DFT results

orthorhombic holmium cobaltite, on the r2SCAN+U structure; PBE0 (remark: 4f levels left out); calculated least direct gap: 3.98 eV
cubic perovskite cesium calcium chloride; MS2; calculated least direct gap: 6.41 eV
Ga$_{2}$GeNa$_{2}$S$_{6}$ [Fdd2], on the r2SCAN structure; G0W0@PBE; calculated least direct gap: 4.23 eV [experimental value: band gap 3.1 eV]
potassium tetrasilicate wadeite; r2SCANh; calculated least direct gap: 6.84 eV
orthorhombic YF3 [Pnma]; HSEsol; calculated least direct gap: 10.30 eV
sodium indium selenide NaInSe$_{2}$ [R$\bar{3}$m], on the r2SCAN structure; r2SCAN0; calculated least direct gap: 3.06 eV
BIn$_{2}$O$_{12}$P$_{3}$ [P6$_{3}$/m], on the r2SCAN structure; an optimally tuned hybrid with spin-orbit coupling; calculated least direct gap: 7.97 eV
titanium tetrabromide [Pa$\bar{3}$]; r2SCAN0; calculated least direct gap: 4.99 eV
CaMg2Bi2 [P-3m1], on the r2SCAN+rVV10 structure; r2SCANh; calculated least direct gap: 1.51 eV
AsK$_{3}$Se$_{11}$Ta$_{2}$ [Cc]; PBE0; calculated least direct gap: 2.79 eV
Mn3O4 [I41/amd], on the r2SCAN+U structure; r2SCAN0; calculated least direct gap: 3.85 eV
InAlP2 [I-42d]; BLYP; calculated least direct gap: 1.34 eV [experimental value: Al0.5In0.5P (alloy, F-43m): smallest direct gap 2.61 eV (film, 6e+17 carriers per cm³, p-type cladding layer in laser structure, photoreflectance)]
cubic calcium zirconate; vdW-DF3-opt2; calculated least direct gap: 3.64 eV
cubic perovskite barium stannate, on the r2SCAN structure; evGW0; calculated least direct gap: 3.64 eV [experimental value: smallest direct gap 3.57 eV (cubic perovskite, single crystal, 300 K, STEM-EELS)]
thallium lead telluride Tl$_{4}$PbTe$_{3}$ [I4/mcm]; revPBE; calculated least direct gap: 0.26 eV [experimental value: band gap 0.19 eV (tetragonal, single crystal, ellipsometry / UV-vis diffuse reflectance)]
rhenium silicide Re$_{4}$Si$_{7}$ [Cm]; HSE06, corrected for spin-orbit coupling; calculated least direct gap: 0.43 eV [experimental value: ReSi1.75 (alloy, triclinic, P1): smallest direct gap 0.36 eV (298 K, optical measurements)]